At the DFT (r2SCAN) level, Na$_2$SrPaF$_8$ (I-4m2) shows a net magnetic moment of 0.08 μB per atom.

In experiments on FeNi2 (alloy, Fm-3m), the saturation moment per atom is 1.444 μB (2 K, SQUID). At the DFT (r2SCAN) level, FeNi$_2$ (I4/mmm) shows a net magnetic moment of 1.41 μB per atom.

At the DFT (r2SCAN) level, Sr6PaO8 (Fm-3m) shows a net magnetic moment of 0.00 μB per atom.

According to DFT (r2SCAN), FePt5Sb (P4/mmm) has a net magnetic moment of 0.00 μB per atom.

According to r2SCAN+rVV10, LiInPaSe3 (P21/m) has a net magnetic moment of 0.00 μB per atom.

According to DFT (r2SCAN), Sc2MnC3 (Pbam) has a net magnetic moment of 0.00 μB per atom.

According to r2SCAN+rVV10, C12H24N2O6S2V (P1) has a net magnetic moment of 0.02 μB per atom.

At the DFT (r2SCAN) level, Ca$_3$UHf$_2$N$_6$ (C2/m) shows a net magnetic moment of 0.09 μB per atom.

At the r2SCAN+U level, orthorhombic Cs₂UBr₂F₄ (Immm, #71) shows a net magnetic moment of 0.22 μB per atom.

According to DFT (r2SCAN), Ce$_2$Co$_{15}$Ga$_2$ (R-3m) has a net magnetic moment of 1.16 μB per atom.

According to DFT (r2SCAN), hexagonal perovskite Ba$_3$MgIr$_2$O$_9$ has a net magnetic moment of 0.00 μB per atom.

According to r2SCAN+rVV10, Ba$_2$NpS$_6$ (P4$_2$/nmc) has a net magnetic moment of 0.33 μB per atom.

According to DFT (r2SCAN), Ti3MnPd4 (P4/mmm) has a net magnetic moment of 0.26 μB per atom.

According to r2SCAN+U, Fe3Cr2Ti(PO4)6 (P1) has a net magnetic moment of 0.06 μB per atom.

According to r2SCAN+rVV10, hexagonal AmI$_3$ has a net magnetic moment of 1.50 μB per atom.

According to r2SCAN+U+rVV10, Na$_4$LiVI$_8$ (Cmmm) has a net magnetic moment of 0.00 μB per atom.